DFT results

Within HISS+SOC, Cd₂Zn₃Se₃Te₂ (R3m) ((112̄0) biaxial strain, ε = +0.5%) is found to have a calculated energy band gap of 0.91 eV.
Within rSCAN, MgPt₆Zn (Fm3̄m) is found to have a calculated energy band gap of 0.00 eV.
HfTiGe₄ (Amm2) was studied in DFT-HSE06, where its calculated energy band gap equals 0.00 eV.
Measurements on InTe (I4/mcm) find a band gap of 0.22 eV (polycrystal, optical absorption). Within r²SCANh, InTe (R3m) is found to have a calculated energy band gap of 1.11 eV.
Within DFT-HSE06, SrPb₃S₄ (R3̄m) (under uniaxial strain of +1% in the [11̄00] direction, other dimensions fixed) is found to have a calculated energy band gap of 1.48 eV.
Measurements on unstrained ZnSe (F-43m) find a band gap of 2.6 eV (300 K). Within DFT-HSE06, zinc-blende ZnSe (F-43m) (+1% uniaxial strain along [110]) is found to have a calculated energy band gap of 2.39 eV.
HfZrC (P3m1) was studied in DFT-HSE06, where its calculated energy band gap equals 0.00 eV.
Within DFT-HSE06, RbSnSb (R3m) (cell parameters taken from RbSnAs) is found to have a calculated energy band gap of 1.00 eV.
Within DFT-PBEsol, Ta₃NbAsP₃ (Cm) is found to have a calculated energy band gap of 0.00 eV.
Within DFT-HSE06, CsSrH₂F (P4/mmm) is found to have a calculated energy band gap of 3.77 eV.
Within DD-RSH-CAM, MgHgTe₂ (I4̄2d) is found to have a calculated energy band gap of 1.74 eV.
Ta2V3Mn (R-3m) was studied in SOGGA, where its calculated energy band gap equals 0.00 eV.